Calculated properties

[LDA] ordered Zn0.75Cd0.25AsP (space group P1): average volume per atom = 20 Å3/atom
[PBEsol] ordered YSc0.5In0.5N2 (space group Pmmm): electron band mass = 0.21 m0
[PET-OMAD-S (machine-learned potential)] Ba4Zn2SbAsBi2 (space group Cm): shear modulus (VRH average) = 15.66 GPa, isotropic Young's modulus in the Voigt–Reuss–Hill (VRH) scheme = 39.35 GPa, νH = 0.256, isotropic aggregate VP = 2.814 km s⁻¹, polycrystalline transverse sound velocity = 1.612 km s⁻¹, Debye temperature (elastic) = 162.0 K
[PBEsol] HfSn2GeO8 (space group Cmm2): average volume per atom = 12 Å3/atom
[PET-OMAD-S (machine-learned potential)] Pb5S2Se3 (space group I4/mmm), -1.5% biaxial strain in the (001) plane: average volume per atom = 27 Å3/atom
[r2SCAN] α-tin monosulfide (space group Pnma), under uniaxial strain of -1.5% in the [010] direction: average volume per atom = 26 Å3/atom; vs observed: unstrained SnS (Pnma): volume = 24.31 Å³/atom (diffraction)
[HISS] ZrSi2CGe2 (space group Imm2), biaxial ε∥ = -3%, (100) plane (remark: doubtful): energy difference ΔE with respect to the unstrained lattice = 24.17 meV atom⁻¹
[evGW0@r2SCAN] Be2Zn3S4Se (space group I-4m2), strained +3.6% in shear between [100] and [001]: calculated min. direct gap = 4.276 eV
[LDA] chalcopyrite ZnGeP2 (space group I-42d): average volume per atom = 19 Å3/atom; vs observed: volume = 20.05 Å³/atom (diffraction)
[SCAN+rVV10] Si3Ge2Sn (space group P3m1), under uniaxial strain of -2.4% in the [0001] direction: energy difference ΔE with respect to the unstrained lattice = 6.706 meV atom⁻¹, uniaxial stress σ (positive in tension) = -4.029 GPa
[r2SCAN] CsAuZnTe2 (space group Cmme): a-axis lattice constant = 6.705 Å, unit cell dimension b = 14.57 Å, lattice constant c = 7.192 Å, ρ = 6.149 g/cm3, average nearest-neighbor distance = 2.893 Å
[PBEsol] WNi6In (space group P4/mmm): intrinsic resistivity at 300 K = 45 uOhm cm